Calculated properties

ordered In0.5Ga0.5S0.5Se0.5 in Cm / r²SCAN+D3(BJ) / shortest Ga nearest-neighbour distance: 2.375 angstrom / maximum first-shell Ga–neighbour separation r_max: 2.621 angstrom
TaWSi2C4 in P3m1 / PET-OMAD-S (machine-learned potential) / G_H: 69.19 GPa / isotropic Young's modulus in the Voigt–Reuss–Hill (VRH) scheme: 187.7 GPa / C11: 337.3 GPa / C12: 125.8 GPa / C13: 156.7 GPa / C33: 426.3 GPa
TiSiO4 in I-4m2 / r²SCANh+SOC / calculated lowest direct bandgap: 3.702 eV
SrCdO2 in Pnma / hybrid DFT (HSE06) / calculated lowest direct bandgap: 2.105 eV
In2Ga4AlP7 in Imm2, +2% uniaxial strain along [100] / DFT (LDA) / calculated band gap: 0.99 eV
BeMg3Te4 in Cm / r²SCAN-L / volume per atom: 30.4 Å3/atom
ordered Sr0.5Ca0.5O in Pnma / r²SCAN+D3(BJ)-ATM / static dielectric constant: 14.9
CdZn2Te3 in Cmc21 / DFT (r2SCAN) (remark: without LO-TO splitting) / highest optical phonon frequency at Γ: 188 cm⁻¹
RbGaAsH in P3m1 / optPBE-vdW / calculated band gap: 0.68 eV
SiF4 in I-43m / r²SCAN+D3(BJ) / volumetric mass density: 2.332 g cm⁻³ / average nearest-neighbour interatomic distance: 1.561 angstrom / shortest Si nearest-neighbour distance: 1.561 angstrom / maximum first-shell Si–neighbour separation r_max: 1.561 angstrom; vs experiment: density 2.18 g/cm³
Ti3Pb in P6_3/mmc / hybrid DFT (HSE06) / calculated band gap: 0.00 eV
SiO2 in Ibam, pressurized to 6 GPa / HSE06+BSE / binding energy of the lowest zero-momentum exciton: 0.809 eV / lowest optically allowed excitonic transition energy: 6.716 eV / n(589 nm) with excitonic effects: 1.660; vs experiment: SiO2 (quartz, P3121) at ambient pressure: refractive index 1.553 (at 589.3 nm, 293 K); SiO2 (α-quartz, P3121) at ambient pressure: exciton binding energy 0.6 eV (single crystal, approximate, absorption edge minus first exciton peak)
CdSnZn2Te4 in C2/m / hybrid DFT (HSE06) / Debye temperature from elastic constants: 216.4 K
SrSi2-type BaSi2, (001)-plane biaxial strain: -2.4% / hybrid DFT (HSE06) / calculated band gap: 0.27 eV; vs experiment: unstrained BaSi2 (Pnma): band gap 1.24 eV (diffuse reflectance)
LiMgSb in P63mc / PET-OMat-S+D3(BJ) (machine-learned potential) / E_f: -0.48 eV/atom
B2 MnRh, (110)-plane biaxial strain: +1.6% / CHGNet 0.3.0 (machine-learned potential) / E(ε) − E(0): 2.718 meV/atom / average of the two in-plane principal stresses (tension taken as positive): 1.449 GPa